{"compound": "CrTi₂Hf₂C₅", "space_group": "R3̄m", "system": "ε_biax = +1% in the (0001) plane", "method": "PBEsol", "energy difference ΔE with respect to the unstrained lattice [meV per atom]": 3.551, "mean in-plane normal stress in the tension-positive convention [GPa]": 5.491}
{"compound": "ZnCd3O4", "space_group": "P-43m", "system": "-1% biaxial strain in the (001) plane", "method": "PBE", "energy difference ΔE with respect to the unstrained lattice [meV per atom]": 0.580, "mean in-plane normal stress in the tension-positive convention [GPa]": -0.580}
{"compound": "VMg₄N₄", "space_group": "P4̄3m", "system": "ε_biax = -2.4% in the (001) plane", "method": "r2SCAN+rVV10", "magnetic moment per atom [μ_B/atom]": 0.1}
{"compound": "NbAlCr₂Se₆", "space_group": "R3", "method": "PBEsol", "magnetic moment per atom [μ_B/atom]": 0.4}
{"compound": "YInN2", "space_group": "P3m1", "method": "revTPSS", "configurational energy (P3̄m1 ordering taken as zero) [meV per atom]": -6.519}
{"compound": "rock-salt HfC", "space_group": "Fm-3m", "method": "r²SCAN", "average DOS within approximately ±0.2 eV of the Fermi level [states/eV per atom]": 0.121, "VRH shear modulus G [GPa]": 195.3, "Young's modulus E in the Hill approximation [GPa]": 463.2, "elastic tensor component C11 [GPa]": 521.2, "elastic tensor component C12 [GPa]": 107.9, "elastic tensor component C44 [GPa]": 188.2, "observed": "shear modulus = 195 GPa (B1 NaCl, 298 K), Young's modulus = 430 GPa, C11 = 500 GPa, C12 = 114 GPa (B1 NaCl, 298 K), C44 = 180 GPa"}
{"compound": "TaWSSe3", "space_group": "P3m1", "system": "+1.5% biaxial strain in the (0001) plane", "method": "r2SCAN+rVV10", "average DOS within approximately ±0.2 eV of the Fermi level [states/eV per atom]": 0.413}
{"compound": "LiC", "space_group": "P6̄m2", "method": "WC", "remark": "doubtful: it includes the strain energy of another functional's geometry", "E_form [eV/atom]": 1.6, "observed": "Li2C2 (orthorhombic, Immm): formation enthalpy = -59.5 kJ/mol (298.15 K)"}
{"compound": "La4LuSc3O12", "space_group": "P-1", "method": "r²SCAN", "cell volume per atom [A^3/atom]": 14}
{"compound": "O3-RhNaO₂", "space_group": "R3̄m", "system": "ε_biax = +1.5% in the (0001) plane", "method": "PBEsol", "cell volume per atom [A^3/atom]": 11, "observed": "unstrained RhNaO2 (R-3m): volume = 10.75 Å³/atom (diffraction)"}
{"compound": "VSi₂ (vanadium disilicide)", "space_group": "I4/mmm", "method": "optB88-vdW", "cell volume per atom [A^3/atom]": 13, "observed": "VSi2 (P6422): volume = 12.82 Å³/atom (diffraction)"}
{"compound": "PbSi₄Ge₅", "space_group": "I4̄m2", "system": "ε_biax = +1% in the (001) plane", "method": "r²SCAN", "energy difference ΔE with respect to the unstrained lattice [meV per atom]": 1.995, "mean in-plane normal stress in the tension-positive convention [GPa]": 1.357}
{"compound": "Zn₂Cd₄S₃Se₃", "space_group": "P3m1", "system": "strained +1.5% in shear between [112̄0] and [0001]", "method": "PBE+D3", "calculated lowest direct bandgap [eV]": 0.741}
{"compound": "Ti2PdNiSi4", "space_group": "Pm", "system": "at 3 GPa", "method": "r²SCAN", "cell volume per atom [A^3/atom]": 14}
{"compound": "Zn₃Hg₅S₇Se", "space_group": "P3m1", "system": "-1.5% biaxial strain in (112̄0), no Poisson relaxation", "method": "Stillinger-Weber (force field)", "energy difference ΔE with respect to the unstrained lattice [meV per atom]": 5.949, "mean in-plane normal stress in the tension-positive convention [GPa]": -2.813}
{"compound": "IrPdGe", "space_group": "P6₃/mmc", "method": "r2SCAN+rVV10", "average DOS within approximately ±0.2 eV of the Fermi level [states/eV per atom]": 0.506}
{"compound": "Cr₂AlCuTe₆", "space_group": "R3", "method": "HSE06", "calculated bandgap [eV]": 0.0}
{"compound": "AlGa₂N₃", "space_group": "P3m1", "system": "ε_biax = +0.8% in the (101̄0) plane", "method": "HSE06@PBE", "calculated bandgap [eV]": 3.5, "observed": "AlGa2N3 (alloy, P63mc): band gap = 4.09 eV (film, photoluminescence peak)"}
{"compound": "GaHgO₂", "space_group": "Cmmm", "method": "vdW-DF-cx", "cell volume per atom [A^3/atom]": 17}
{"compound": "FeV₇O₁₂", "space_group": "Cm", "method": "r²SCAN", "maximum local spin moment [μ_B]": 3.630}
{"compound": "ZnCd₂Se₃", "space_group": "I4̄m2", "system": "ε_biax = +1% in the (001) plane", "method": "HSE06@PBE", "calculated lowest direct bandgap [eV]": 1.531, "observed": "unstrained ZnCd2Se3 (alloy, P63mc): band gap = 1.99 eV (295 K, photoluminescence)"}
{"compound": "Ti₃O₅ (trititanium pentoxide)", "space_group": "C2/m", "system": "ε_biax = -0.5% in the (100) plane", "method": "r²SCAN", "energy difference ΔE with respect to the unstrained lattice [meV per atom]": 0.611, "mean in-plane normal stress in the tension-positive convention [GPa]": -1.647}
{"compound": "Pb4Mg4S7Se", "space_group": "Cm", "system": "-0.5% biaxial strain in the (100) plane", "method": "PBEsol", "cell volume per atom [A^3/atom]": 27}
{"compound": "MoWS₂Se₂", "space_group": "P6̄m2", "system": "ε_biax = -1% in the (0001) plane", "method": "PBEsol+D3(BJ)-ATM", "cell volume per atom [A^3/atom]": 17}
{"compound": "SnPdNiIn", "space_group": "P3m1", "method": "PBE", "average DOS within approximately ±0.2 eV of the Fermi level [states/eV per atom]": 0.532, "mean magnitude of the group velocity on the Fermi surface [10⁵ m/s]": 5.577}
{"compound": "Nb₄AsP₃", "space_group": "C2", "system": "+2.4% uniaxial strain parallel to [010]", "method": "PET-OMat-S (machine-learned potential)", "energy difference ΔE with respect to the unstrained lattice [meV per atom]": 5.095, "uniaxial stress (+ tensile, − compressive) [GPa]": 4.150}
{"compound": "AlIn₃AsSb₃", "space_group": "R3m", "method": "PBE+D4", "cell volume per atom [A^3/atom]": 25}
{"compound": "orthorhombic nickel germanide", "system": "-1.6% uniaxial strain parallel to [100]", "method": "CHGNet 0.3.0 (machine-learned potential)", "energy difference ΔE with respect to the unstrained lattice [meV per atom]": 0.589, "uniaxial stress (+ tensile, − compressive) [GPa]": -0.758}
{"compound": "Cd₄MgO₅", "space_group": "Cm", "system": "under uniaxial strain of +2% in the [010] direction, other dimensions fixed", "method": "PET-OMAD-S+D3(BJ) (machine-learned potential)", "energy difference ΔE with respect to the unstrained lattice [meV per atom]": 2.541, "uniaxial stress (+ tensile, − compressive) [GPa]": 2.726}
{"compound": "NiCo₂FeB₄", "space_group": "Pm", "system": "under 4 GPa pressure", "method": "PBE", "calculated bandgap [eV]": 0.0}
{"compound": "Zr2Rh4AlPb", "space_group": "R-3m", "method": "PET-OMAD-S (machine-learned potential)", "B_0 [GPa]": 156}
{"compound": "Mn₂BiSbO₆", "space_group": "R3", "method": "LDA", "remark": "doubtful: it includes the strain energy of another functional's geometry", "E_form [eV/atom]": -1.6}